Simulation summary

Experiment gives Ni3Sn (P63/mmc) at ambient pressure a band gap of 0 eV (metallic, no gap). Within sX-LDA, D03 Ni3Sn (P = 16 GPa) is found to have a computed bandgap of 0.0 eV.
Cl6Hf2Na in #162 was studied in HSE06, where its computed bandgap equals 0.0 eV.
SrZnYTaO6 in F-43m was studied in B3LYP, where its computed bandgap equals 4.5 eV.
Al2CaTe4 in #97 was studied in r²SCAN, where its computed bandgap equals 1.8 eV.
Co4IrTa in #216 (under biaxial strain of +1.5% in the (001) plane) was studied in HSE06, where its computed bandgap equals 0.0 eV.
Within PBEsol+SOC, Ag2SSe3SiZn in #8 (in the unit cell of Ag2CdSiSSe3) is found to have a computed bandgap of 0.2 eV.
Within PBEsol, AsO16P3Sc2V2 in #8 (ferromagnetic order) (remark: doubtful: the gap is so narrow that the bands may be crossed or inverted) is found to have a computed bandgap of 0.1 eV.
Within MS1, As3B6InN4 in #44 is found to have a computed bandgap of 0.0 eV.
B4NbTi2 in #71 was studied in WC, where its computed bandgap equals 0.0 eV.
Within HSE06, Si3SnTe8 in #5 is found to have a computed bandgap of 1.5 eV.
FeLiNbSn in #216 (under biaxial strain of +0.5% in the (001) plane) was studied in HSE06, where its computed bandgap equals 1.2 eV.
Within HSE06, Ge2O4Sn in #12 is found to have a computed bandgap of 2.5 eV.